Simulation summary

SevenNet-0 (machine-learned potential) run on ordered Ga₀.₆Al₀.₄As₀.₄Sb₀.₆ [R3m, No. 160] finished: mean atomic volume = 27.2 Å³/atom
GGA-PBEsol run on ordered W₀.₅Mo₀.₅Al [Cmmm, No. 65] finished: mean atomic volume = 15.1 Å³/atom
HSE run on SrCaLa4In2N2 [I4/mmm], +3.6% uniaxial strain along [110] finished: mean atomic volume = 27.4 Å³/atom
GGA-PBEsol run on Ga₂NP [P4/mmm, No. 123], -1.2% biaxial strain in the (001) plane finished: mean atomic volume = 13.0 Å³/atom
CHGNet 0.3.0+D3(BJ) (machine-learned potential) run on cubic zinc telluride finished: mean atomic volume = 28.3 Å³/atom [experiment: volume 28.22 Å³/atom (diffraction)]
GFN1-xTB (tight binding) run on ordered W₀.₇₅Mo₀.₂₅S₁.₂₅Se₀.₇₅ [P3m1, No. 156] (remark: doubtful: it relaxed to a cell whose proportions differ from the given one's by over 8%) finished: mean atomic volume = 17.8 Å³/atom
DFT-LDA run on Cd₅MgS₄Se₂ [Pmm2, No. 25] finished: mean atomic volume = 24.7 Å³/atom
GGA-PBEsol run on Co₄RhV [F4̄3m, No. 216] (remark: doubtful) finished: mean atomic volume = 11.5 Å³/atom
r2SCAN+D3(BJ)+SOC run on Nb3B2 [P4/mbm] finished: mean atomic volume = 12.5 Å³/atom
HSEsol+SOC run on Ag₂Au₃Sn [R32, No. 155] finished: mean atomic volume = 17.5 Å³/atom
GGA-PBEsol run on GeLa₂Rh₃ [R3̄m, No. 166] finished: mean atomic volume = 18.4 Å³/atom
GGA-PBEsol run on ordered In₀.₅Ga₀.₅P [R3̄m, No. 166] finished: mean atomic volume = 22.8 Å³/atom